DFT results

monoclinic ZrO2 (P21/c), (001) surface, 5.2 Å film | revPBE | E_vac − E_CBM: 2.89 eV [experimental value: ZrO2 (phase not stated): electron affinity = 2.5 eV]
InGaS2 (R3m), sheet, 2 layers | HSE06@PBE (remark: doubtful) | E_vac − E_CBM: 4.62 eV
BN (P-6m2), sheet, 3 layers | LDA | E_vac − E_CBM: 1.73 eV [experimental value: BN (cubic, F-43m): electron affinity = -0.3 eV]
zinc-blende Si0.5Ge0.5, (110)-oriented surface, 3.9 Å film, hydrogen-capped | PBEsol | E_vac − E_CBM: 2.89 eV
Na3BiO4 (I-42m), (100)-oriented surface, 10.5 Å film | PBE | E_vac − E_CBM: 5.03 eV
Hf2Zr2Se3S5, sheet | PBE | E_vac − E_CBM: 5.20 eV
ordered Al0.5In0.25Ga0.25Te0.25Se0.75 (Cm), nanosheet, 2 layers | HSE06@PBE (remark: doubtful) | E_vac − E_CBM: 3.91 eV
α-tin selenide (Pnma), nanosheet, 2 layers | rVV10 | E_vac − E_CBM: 3.73 eV [experimental value: SnSe (orthorhombic (GeS-type, Pnma)): electron affinity = 4.03 eV ((100) face, photoemission plus optical absorption)]